First-principles data

tetragonal OsB$_4$ [P4$_2$/nmc, no. 137]; r²SCAN; cell volume per atom 8 A^3/atom
MgB2O4 [R-3]; r²SCAN; net spin moment 0.0 μ_B/atom
Ta4MoReN4 [P4/mmm]; r²SCAN; net spin moment 0.0 μ_B/atom
triclinic Al$_3$ZnGeN$_5$ [P1, no. 1]; r²SCAN; theoretical density 4.45 g/cm^3; formation energy with respect to competing phases 21 meV atom⁻¹; cohesive energy E$_c$ 5.10 eV per atom
orthorhombic SrB$_2$O$_4$ [Pbcn, no. 60]; HSE06; calculated energy gap 6.8 eV
theta-Al$_2$O$_3$; r²SCAN; calculated direct band gap 5.85 eV; vs experiment: Al2O3 (hR10, R-3c): band gap 8.7 eV (ceramic, >99% purity)
trigonal Ga$_2$Ni$_2$Ge$_2$O$_9$ [P$\bar{3}$c1, no. 165], (0001) slab; r2SCAN+U; surface energy 0.9 J/m2
stannite Cu2HgSiTe4 [I-42m]; HSEsol; calculated energy gap 0.9 eV
CaCuO2 [P4/mmm]; r2SCAN+U; cell volume per atom 12 A^3/atom
tetragonal LaOBr [P4/nmm, no. 129]; r²SCAN; net spin moment 0.0 μ_B/atom
KNiF5 [Pna21]; r2SCAN, harmonic; r2SCAN frequency of the lowest optical mode at Γ (negative values denote imaginary frequencies) 37 cm^-1; highest Γ-point phonon frequency without LO-TO splitting (r2SCAN) 712 cm^-1; minimum r2SCAN phonon frequency at cell-doubling zone-boundary points (negative if imaginary) 23 cm^-1; most negative vibrational frequency with the r2SCAN meta-GGA (0 if all frequencies are real) 0 cm^-1; r²SCAN maximum phonon frequency ω$_{max}$ 720 cm^-1; average phonon frequency ⟨ω⟩ calculated with r2SCAN 306 cm^-1
cubic AlAuTi [F$\bar{4}$3m, no. 216]; r²SCAN; compression modulus 131 GPa
orthorhombic PtSbAs [Pca2$_1$, no. 29], temperature: 300; Boltzmann equation in PET-MAD, on a structure that the potential relaxed and DFT didn't; κ$_C$/(κ$_P$ + κ$_C$) at 300 K (phonon BTE, ML potential) 0.39 %; four-phonon scattering fraction for heat-carrying phonons at 300 K (BTE, MLIP) 2.9 %; MLIP-BTE mean free path Λ$_{50}$ at 50% thermal conductivity accumulation at 300 K 104.5 nm; aa component of the lattice thermal conductivity tensor at 300 K (phonon Boltzmann equation, ML interatomic potential) 15.74 W/mK; BTE-calculated LTC along the b axis at 300 K using a machine-learning force field (MLFF) 15.35 W/mK; lattice thermal conductivity κ$_L$ in the c direction at 300 K from the phonon BTE with a machine learning interatomic potential 15.79 W/mK
WO3 [I-42d], (101) surface; r2SCAN+U (remark: perhaps lowered by a distortion); surface energy 0.8 J/m2
tetragonal Be$_4$PtPd [P4/mmm, no. 123]; r²SCAN; cell volume per atom 10 A^3/atom
monoclinic InTl$_3$TeSe$_3$ [Cm, no. 8]; r2SCAN+rVV10; theoretical density 7.71 g/cm^3; formation energy with respect to competing phases 26 meV atom⁻¹; cohesive energy E$_c$ 3.01 eV per atom
monoclinic Pd$_9$FeO$_{10}$ [P2/m, no. 10]; r2SCAN+U; shear modulus G 34 GPa; tensile modulus 95 GPa
trigonal Ir$_2$AgTe$_4$ [P$\bar{3}$m1, no. 164]; r2SCAN+rVV10; ΔE$_f$ -0.2 eV per atom
triclinic Al$_3$Y$_3$La$_3$LiSe$_{14}$ [P1, no. 1], (010) slab; r2SCAN+rVV10; surface energy 0.8 J/m2
monoclinic Si$_3$B$_4$O$_{12}$ [C2, no. 5]; r2SCAN+rVV10; net spin moment 0.0 μ_B/atom
Pt2ZrO4 [I41/a], (101) surface; r²SCAN; surface energy 0.9 J/m2
monoclinic V$_2$CaO$_6$ [C2/m, no. 12]; r²SCAN; compression modulus 62 GPa; vs experiment: bulk modulus 49.1 GPa (powder, high-pressure synchrotron X-ray diffraction)
hexagonal Cs$_5$SiAs$_3$ [P$\bar{6}$2m, no. 189]; r²SCAN; calculated energy gap 0.0 eV
trigonal PdRb$_4$ [P$\bar{3}$m1, no. 164]; r2SCAN+rVV10; net transport spin polarization along the majority-spin direction 0.00 %; RMS Fermi velocity v$_F$,rms 6.16 10⁵ m/s; min. plasma freq. over all directions 1.40 eV; electron mean free path–resistivity product λρ_0 30.0 10⁻¹⁶ Ω m²; ρ × λ (best axis) 21.4 10⁻¹⁶ Ω m²; worst-axis ρλ product 147.5 10⁻¹⁶ Ω m²